{"compound": "delta-WN", "space_group": "P-6m2", "experiment": "volume 10.23 Å³/atom (diffraction)", "method": "PBE", "mean atomic volume [Å^3/atom]": 10.4}
{"compound": "InSn5", "space_group": "F222, #22", "system": "-1% biaxial strain in the (001) plane", "method": "PET-OMat-S (machine-learned potential)", "mean atomic volume [Å^3/atom]": 27.8}